First-principles data

When the (110) surface of Fe4Pd5 (I4/mmm) (11.3 Å film) is calculated with HSE06 hybrid DFT (remark: doubtful: it includes the strain energy of another functional's geometry), the surface energy γ is 1.36 J/m2.
When CdI2-type CoBr$_{2}$ is calculated with HSE12, the largest on-site spin moment is 2.687 μB. Experiment gives CoBr2 (P-3m1) an ordered moment of 2.8 μB (for Co, neutron diffraction).